Calculated properties

In the lab, Hf0.5Zr0.5O2 (alloy, mixed orthorhombic/tetragonal) shows a static permittivity of 61 (298 K, 10 nm ALD film, oxygen-deficient (0.1 s ozone dose), 1 kHz, zero bias, small-signal capacitance). HfZrO4 [P4/mmm] was studied in DFT (LDA), where its static dielectric constant equals 35.5.
In experiments on SrF2 (Fm-3m), the static permittivity is 6.48. cubic SrF2 [Fm-3m] was studied in r²SCAN+D3(BJ)-ATM, where its static dielectric constant equals 6.5.
Ga3AsP2O12 [C2] (+1.6% biaxial strain in the (100) plane, other dimensions held) was studied in DFT-r2SCAN, where its static dielectric constant equals 5.6.
rhombohedral RbO3Cl [R3m, #160] (+1.6% uniaxial strain along [1-100]) was studied in DFT-PBE, where its static dielectric constant equals 5.9.
Within DFT-PBE, Tl3TaSe4 [I-43m] is found to have a static dielectric constant of 21.3.
cubic Na3NbS4 [P-43m, #215] was studied in DFT-PBEsol, where its static dielectric constant equals 3.3.
In experiments on SrCl2 (Fm-3m), the static permittivity is 9.2 (at 3.75 MHz). Within DFT-PBEsol, fluorite-type SrCl2 [Fm-3m] is found to have a static dielectric constant of 7.8.
Within DFT-PBEsol, orthorhombic GeSiO4 [Cmmm, #65] is found to have a static dielectric constant of 12.2.
antifluorite Li2Te [Fm-3m] (at 6 GPa) was studied in DFT-r2SCAN, where its static dielectric constant equals 6.8.
Within PBE+D3(BJ), WMoS4 [P-6m2] (+2% biaxial strain in the (0001) plane, other dimensions held) is found to have a static dielectric constant of 12.4.
When Ge3N4 (phase not stated) is measured, the static permittivity is 6.5 (film). Ge3N4 [P31c] (-1.6% biaxial strain in the (0001) plane) was studied in DFT-PBEsol, where its static dielectric constant equals 10.0.
In the lab, ZnS (F-43m) shows a static permittivity of 8.9 (300 K, oscillator fit to infrared reflectivity). wurtzite ZnS [P63mc, #186] was studied in DFT-PBE, where its static dielectric constant equals 9.2.
Within DFT-PBEsol, cubic Na2PtH6 [Fm-3m, #225] (+3% biaxial strain in the (001) plane, other dimensions held) is found to have a static dielectric constant of 7.9.
Within DFT-PBEsol, monoclinic SnGe2Si3N8 [C2/m, #12] (+1.2% uniaxial strain along [100]) (remark: doubtful) is found to have a static dielectric constant of 16.1.
Experimentally, HfS2 (P-3m1) has a static permittivity of 23.1 (in the basal plane, infrared reflectivity). 1T-HfS2 [P-3m1, #164] was studied in PBE+D3(BJ), where its static dielectric constant equals 30.1.
In experiments on unstrained BaF2 (Fm-3m), the static permittivity is 7.3 (at 2 MHz). Within DFT-PBE, fluorite-type BaF2 (+1.6% uniaxial strain along [111]) is found to have a static dielectric constant of 9.2.
As measured, KI (phase not stated) has a static permittivity of 5.1 (long-wave electrical value). Within DFT (LDA), B2 KI is found to have a static dielectric constant of 8.1.
In the lab, HfO2 (phase not stated) shows a static permittivity of 25 (gate dielectric). Within DFT-PBE, t-HfO2 (at 8 GPa) (remark: doubtful) is found to have a static dielectric constant of 50.1.
Experiment gives AlP (zincblende, F-43m) at ambient pressure a static permittivity of 9.8. Within PBE+D3, wurtzite AlP [P63mc, #186] (at 0.5 GPa) is found to have a static dielectric constant of 10.3.
tetragonal Ba3ZrSn2O9 [P4/mmm, #123] (+1.2% biaxial strain in the (001) plane) was studied in DFT-PBE, where its static dielectric constant equals 37.4.
When AgCl (Fm-3m) is measured, the static permittivity is 11.14 (290 K). Within DFT (LDA), rock-salt AgCl [Fm-3m] is found to have a static dielectric constant of 11.5.
trigonal ScGaAlN3 [P3m1, #156] was studied in DFT-PBEsol, where its static dielectric constant equals 38.2.
Within DFT-PBEsol, trigonal CsAu3Se2 [P-3m1, #164] is found to have a static dielectric constant of 9.5.
rhombohedral Mg2TiSiO6 [R3, #146] was studied in DFT-PBE, where its static dielectric constant equals 14.8.